Simulation summary

## Ag2Cr2TiSe6 in P-31m, No. 162, (10-11) surface plane, 8.3 Å slab
PBEsol results
average nearest-neighbor distance ⟨d_NN⟩: 2.422 Å
z_max − z_min of the slab's atomic positions: 9.040 Å
minimum atomic pair distance r_min: 2.322 Å

## InGa2S2Se in Cm, No. 8
r²SCAN+D3(BJ) results
conduction-band effective mass: 0.30 m₀

## LiLa2FeO6 in R-3, Pt substituting for Li, 1 in 4
BEEF-vdW results
remark: not the ground state
energy of substitution: 3.2 eV

## Pb2Sn2SeSTe2 in Pmm2
HSE06 results
remark: doubtful: it includes the strain energy of another functional's geometry
mixing energy relative to PbSnSeTe and PbSnSTe in the Pmm2 structure: 1.799 meV/atom

## Ti5GaSb2 in I4/mcm, No. 140, neutral Ga vacancy (VGa), relative to the pure elements, supercell of 32 atoms
PBEsol results
formation energy: 3.4 eV

## Nb5Ge3 in Fmmm, No. 69, substitutional Be impurity at the Ge site (BeGe) (10-fold site), substitution level 1/12
r²SCAN results
a: 9.434 Å
lattice parameter b: 9.435 Å
length of lattice vector c: 12.01 Å
mean dopant-site bond length (CN = 10): 2.764 Å
ΔV_atom/V_atom: -0.593 %

## Ag2CuInSe4 in I-42m, (100) surface, 14.2 Å film
optB88-vdW results
electronic density of states near the Fermi level (within about 0.2 eV): 0.490 states/eV per atom

## HfZrAuAg in P4mm, No. 99, (110) surface plane, 12.2 Å slab
r²SCAN+SOC results
electronic density of states near the Fermi level (within about 0.2 eV): 0.612 states/eV per atom

## CaHg2 in P6/mmm, No. 191
LDA results
electronic density of states near the Fermi level (within about 0.4 eV): 0.470 states/eV per atom

## CaAuZn2 in Cmcm, No. 63
r²SCAN results
calculated electronic band gap: 0.0 eV

## half-Heusler ZrRuSb, substitutional Pb impurity at the Sb site (PbSb), doped with 12.5% lead
r²SCAN+SOC results
electronic density of states near the Fermi level (within about 0.4 eV): 1.059 states/eV per atom

## BeZn3Se4 in R3m, No. 160, (11-20) surface plane, 9.7 Å slab
r²SCAN+rVV10 results
surface formation energy: 0.5 J/m²

## wolframite-type ScNbO4 in P2/c, La substituting for Sc, 1 in 4
DD-RSH-CAM results
calculated maximum bandgap in the neighbourhood of the Fermi energy: 6.151 eV
calculated ε(lowest unoccupied) − ε(highest occupied): 6.151 eV
experiment: undoped ScNbO4 (monoclinic wolframite-type, P2/c): band gap = 4.8 eV (powder, UV-vis diffuse reflectance)

## Pt2CuGa in I4/mmm, (100) surface, 7.9 Å film
r²SCAN+SOC results
workfunction: 5.0 eV

## Ir5InAl4 in P4/mmm, Tl substituting for In, 1 in 4
PET-MAD-S 1.6 (machine-learned potential) results
energy of substitution: 1.6 eV

## TlSe-type InGaTe2, substitutional P impurity at the Te site (PTe), substitution level 1/16
HSE06 results
calculated ε(lowest unoccupied) − ε(highest occupied): 0.000 eV